Simulation summary

As measured, In2Se3 (R3m) has a volume of 27.25 Å³/atom (diffraction).
Q: What does r²SCAN+rVV10 give for rhombohedral In<sub>2</sub>Se<sub>3</sub> in R3m?
A: The average volume per atom is 27 Å^3/atom.

Task: estimate the r²SCAN+U result for monoclinic Mg<sub>3</sub>Mo<sub>2</sub>O<sub>6</sub> in C2/m.
Answer: maximum magnetic moment on an individual atom 1.71 Bohr magnetons, magnetization 0.00 T and lowest energy among non-FM spin configurations, referenced to FM -286 meV per magnetic atom